Crystal; Space group; Case; Method; Remark; Result; experiment
ScHfZn2; #123; V_Sc⁰ defect, 32-site supercell, all Δμ = 0 relative to the elemental phases; HSE; doubtful: it includes the strain energy of another functional's geometry; defect formation enthalpy ΔH_f 2.3 eV; -
Y5PtSe4; I4/mmm; -; PET-OMat-S (machine-learned potential); -; E_f -1.7 eV/atom; -
BaPt2Al2(100) slab; #129; slab thickness = 8.9 Å; MS1; doubtful; density of states N(E) averaged over approximately E_F ± 0.2 eV 0.429 states/eV per atom; -
CuAl5; P-3m1; neutral Al vacancy (site 2 of 3), 24-atom cell, Cu-rich; GGA-PBEsol; -; defect formation enthalpy ΔH_f 0.6 eV; -
ScCuOS; #129; -; DFT-LDA; -; directional harmonic mean hole mass ⟨1/m_h*⟩⁻¹ 0.687 m_e; -
AcSCl(110) slab; #216; slab thickness = 17.2 Å; HSE; -; ionisation energy 5.6 eV; -
NiSeO4; Cmcm; Nb substituting for Se, 1 in 6; HSE; doubtful: it includes the strain energy of another functional's geometry; energy of substitution -4.8 eV; -
CuPd7Ag10; #8; middle pair; r²SCAN; -; density of states N(E) averaged over approximately E_F ± 0.4 eV 0.326 states/eV per atom; -
Ta2Nb3Ru(010) slab; #65; slab thickness = 20.4 Å; r²SCAN; -; work function Φ 4.4 eV; -
HfSb2; P4/nmm; Zr substituting for Hf, 1 in 8; r²SCAN; -; density of states N(E) averaged over approximately E_F ± 0.4 eV 0.326 states/eV per atom; -
Sr2MgSb2; #36; -; PET-MAD-S 1.6+D3(BJ) (machine-learned potential); -; bulk modulus B_0 33 GPa; -
ordered Mg0.75Zn0.25O; #44; Hg_Zn defect, 1/8 substitution; BLYP; -; "theoretical widest gap in the density of states around E_F 2.241 eV; theoretical gap between the highest occupied and lowest unoccupied levels 2.241 eV"; -
TlCO2H; -; (001)-oriented film, ~9 Å thick, outermost O replaced by S; GGA-PBEsol; -; theoretical energy band gap 2.2 eV; -
Heusler Rh2CuSn; Fm-3m; -; GGA-PBEsol; -; V/N 14 A^3/atom; volume = 14.51 Å³/atom (diffraction)
Ti2CrCN2; #71; -; MACE-MPA-0 (machine-learned potential); -; bulk modulus B_0 249 GPa; -
KCNS(010) slab; #57; slab thickness = 16.4 Å; vdW-DF-C09; doubtful: it includes the strain energy of another functional's geometry; surface energy σ 0.4 J m-2; -